W$_4$S$_3$Se$_5$ [P3m1]
functional: HSE06+D3(BJ)
calculated smallest direct gap: 1.139 eV

CsClF$_2$ [Pnnm]
functional: r2SCAN meta-GGA
hole mass (harmonic mean over directions): 4.323 m_e

MgSO4 [Cmcm]
functional: PET-OMAD-S (machine-learned potential)
bulk modulus: 70 GPa
lab value: bulk modulus = 64.11 GPa (neutron powder diffraction to 6.4 GPa at room temperature)

AlZnZr$_2$ [Cmmm]
functional: PET-OMAD-S (machine-learned potential)
shear modulus (Hill average): 41.56 GPa
Young's modulus (Hill average): 109.8 GPa
Poisson's ratio (Hill average): 0.321
longitudinal speed of sound in a polycrystal: 5.022 km/s
transverse speed of sound in a polycrystal: 2.581 km/s
elastic Debye temperature: 326.6 K

wurtzite BAs
functional: DSH
calculated band gap: 1.8 eV
lab value: BAs (F-43m): band gap = 1.8 eV (approximate value)

Y2Ti3MnAl4C2 [Fmmm]
functional: r2SCAN meta-GGA
remark: not the ground state; without LO-TO splitting
top optical phonon: 621 cm⁻¹

GaAgSe$_2$ [P-4m2]
functional: HSE06 hybrid DFT
calculated band gap: 0.9 eV
lab value: GaAgSe2 (I-42d): band gap = 1.8 eV

NbSrNO$_2$ [P4mm]
functional: r2SCAN+D3(BJ)-ATM
volume: 14 Å³ per atom